Computed values

With DFT-PBEsol, we obtain for Ga5 Y1 Zn1 (space group P4/mmm) a bulk modulus of 70 GPa.
With DFT (r2SCAN), we obtain for Cu2 Nb1 S4 Tl1 (space group Ama2) a highest Gamma-point phonon wavenumber of the calculated cell of 441.7 cm^-1.
With DFT (r2SCAN), we obtain for Cu1 Nb6 Ni2 Pt3 (space group C2/m) a D(E) averaged from about 0.4 eV below to about 0.4 eV above EF of 0.658 states/eV per atom, a highest Gamma-point phonon wavenumber of the calculated cell of 266.8 cm^-1 and a formation energy referenced to the P4/mmm phases of Nb2PtNi and Nb2PtCu of -1.707 meV atom⁻¹.
With OFR2, we obtain for S2 Se2 Sn1 V1 (space group P-3m1) (ε_biax = +1% in the (0001) plane) a magnetization M of 0.17 μB/atom.
Calculations on ordered Cd0.2Zn0.8S (space group R3m) with DFT (LDA) yield a hole effective mass (harmonic mean over directions) of 0.456 m_e.
Calculations on Ga1 Ge1 In1 N4 Zn1 (space group Pm) with DFT (r2SCAN) yield an E_f of -0.26 eV per atom.
With DFT-PBEsol, we obtain for Ag2Cu2TiSe4 (space group I-42m) a mean atomic volume of 21.5 Å3/atom.
With DFT-PBEsol, we obtain for As3 B2 In3 P2 (space group R3m) an isotropic shear modulus μ (Hill approximation) of 32.20 GPa, a VRH-averaged elastic modulus E of 84.21 GPa, a C11 of 101.2 GPa, a C12 of 51.69 GPa, a C13 of 45.13 GPa and a C33 of 189.3 GPa.
With PET-OMAD-S (machine-learned potential), we obtain for rock-salt MgSe (space group Fm-3m) (-1% biaxial strain in the (001) plane) a total energy per atom referenced to zero strain of 1.839 meV atom⁻¹ and a half-trace of the in-plane stress tensor (compression negative) of -1.501 GPa.
Calculations on Ba2 Ga1 Nb1 O6 (space group Fm-3m) with HSE06+BSE yield a binding energy of the lowest zero-momentum exciton of 0.827 eV and a RI at 589 nm (incl. excitons) of 2.269.
In experiments on unstrained Ta3Sn (A15, Pm-3n), the band gap is 0 eV (a metal, no gap). With DFT-PBEsol, we obtain for Ta3Sn (space group Pm-3n) (-2.4% biaxial strain in the (001) plane) a calculated band gap of 0.00 eV.
Calculations on Br2 Cl1 Cs3 (space group Immm) with DFT (r2SCAN) yield a mean atomic volume of 46.9 Å3/atom.
Measurements on unstrained Sr1 Te1 (Fm-3m) find a smallest direct gap of 3.6 eV (optical spectroscopy). Calculations on Sr1 Te1 (space group P63/mmc) (+2.4% [11-20] uniaxial strain) with DFT-PBEsol yield a calculated band gap of 1.58 eV.
With AM05, we obtain for Hf1 N2 Zn1 (space group I41/amd) a hole effective mass (harmonic mean over directions) of 0.567 m_e.
With PBEsol+DMFT, we obtain for CoPS4 (space group C2/m) a max. long-lived d moment (PM state) of 0.027 μ_B and a max. d-shell μ_inst of 1.287 μ_B.
Calculations on TaNbCo3Ni (space group R3m) with DFT-PBEsol yield a lowest q = 0 optical phonon frequency ν_opt (minus sign if imaginary) of -78.05 cm^-1.